First-principles data

Task: estimate the PBE result for Gd2O2Te (I4/mmm).
Answer: cell volume per atom 20.1 Å³ per atom
In the lab, Gd2O2Te (I4/mmm) shows a volume of 19.67 Å³/atom (diffraction).

Q: What does r2SCAN give for Ta6Si3B (P63/mcm)?
A: The cell volume per atom is 15.8 Å³ per atom.

Task: estimate the r2SCAN+rVV10 result for Pb(OH)2 (P21).
Answer: cell volume per atom 11.8 Å³ per atom

Task: estimate the r2SCAN result for KPb2O4 (P2/m).
Answer: cell volume per atom 18.9 Å³ per atom

Q: What does r2SCAN+U give for Co2FeO4 (I41/amd)?
A: The cell volume per atom is 10.4 Å³ per atom.

Q: What does PBE give for Ir3Ge4Si3 (Im-3m)?
A: The cell volume per atom is 16.2 Å³ per atom.

Task: estimate the r2SCAN result for YNi4B (Imma).
Answer: cell volume per atom 12.1 Å³ per atom

Task: estimate the r2SCAN+rVV10 result for KRuCl6 (F-43m).
Answer: cell volume per atom 27.8 Å³ per atom

Q: What does r2SCAN give for Cs3CuCl2F3 (P-1)?
A: The cell volume per atom is 28.6 Å³ per atom.

Task: estimate the r2SCAN result for Na2MnN (P4/nmm).
Answer: cell volume per atom 25.1 Å³ per atom

Q: What does r2SCAN+D4 give for BiO2 (C2/c)?
A: The cell volume per atom is 14.1 Å³ per atom.
As measured, BiO2 (C2/c) has a volume of 13.98 Å³/atom (diffraction).

Q: What does PBE give for LuTaO4 (I41/amd)?
A: The cell volume per atom is 14.4 Å³ per atom.
In experiments on LuTaO4 (P2/c), the volume is 11.92 Å³/atom (diffraction).

Q: What does r2SCAN give for Cs2PdBr4 (P4/mmm)?
A: The cell volume per atom is 42.9 Å³ per atom.

Q: What does r2SCAN give for HgF2 (I-42d)?
A: The cell volume per atom is 17.9 Å³ per atom.
When HgF2 (Fm-3m) is measured, the volume is 14.17 Å³/atom (diffraction).

Q: What does PBE give for VCoB3 (Cmcm)?
A: The cell volume per atom is 7.8 Å³ per atom.
As measured, it has a volume of 7.95 Å³/atom (diffraction).

Task: estimate the r2SCAN result for V4AsCl5 (C2/m).
Answer: cell volume per atom 20.6 Å³ per atom